| Formula | Space group | Case | Functional | Average volume per atom [Å³ per atom] | experiment |
|---|---|---|---|---|---|
| face-centered cubic Al | - | (110)-plane biaxial strain: -3.6% | PBE | 16 | unstrained Al (Fm-3m): volume 16.60 Å³/atom (diffraction) |
| Sr2CrMnO5 | Ima2 | - | PBE+U | 14 | - |
| HgTe | F-43m | - | PBEsol | 35 | volume 33.85 Å³/atom (diffraction) |
| ZrMo3Te8 | Pm | pressure: 1 GPa | rVV10 | 27 | - |
| SnGe2N4 | R3m | (0001)-plane biaxial strain: +2.4% | PET-MAD-S 1.6 (machine-learned potential) | 11 | - |
| ScAlO3 | R3c | at 4 GPa | LDA | 9 | ScAlO3 (Pnma) at ambient pressure: volume 9.30 Å³/atom (283 K, diffraction) |
| YGaSb2 | C2221 | - | PBEsol | 25 | - |
| bcc Ag | - | - | LDA | 16 | Ag (Fm-3m): volume 16.87 Å³/atom (diffraction) |
| NbMnC | Pnc2 | - | SevenNet-0 (machine-learned potential) | 12 | - |
| Sc2BN3 | P-3m1 | - | PBEsol | 9 | - |
| Ba2SnTiO6 | P4/mmm | - | PBEsol | 13 | - |
| In3AlSbAs3 | P3m1 | - | r²SCAN | 29 | - |
| Ru3Co2 | P-3m1 | - | PBE | 14 | - |
| hexagonal Nb5Si3 | - | - | PBEsol | 16 | Nb5Si3 (I4/mcm): volume 16.03 Å³/atom (diffraction) |
| SrPbF4 | P4/mmm | - | PBE | 17 | - |
| Ti7NiSi8 | Pm | - | r²SCAN | 14 | - |
| WMo2VS8 | Pmm2 | (100)-plane biaxial strain: -0.75% | GFN1-xTB (tight binding) | 17 | - |
| ZrGeO4 | I41/a | - | PET-OMat-S (machine-learned potential) | 11 | volume 10.41 Å³/atom (diffraction) |
| Si | C2/m | - | modified Tersoff (force field) | 21 | Si (Fd-3m): volume 20.02 Å³/atom (298 K, diffraction) |
| GaAlAs2 | P3m1 | (0001)-plane biaxial strain: +1.5% | GFN1-xTB (tight binding) | 23 | - |
| Ge5SiN8 | R-3m | -1.2% strain applied along the [1-100] axis | LDA | 9 | - |
| LaGaIn2O6 | R3 | - | r²SCAN+rVV10 | 12 | - |
| HfVN2 | P3m1 | - | PBE | 10 | - |
| NaLi3H4 | Pmmm | - | PBEsol | 10 | - |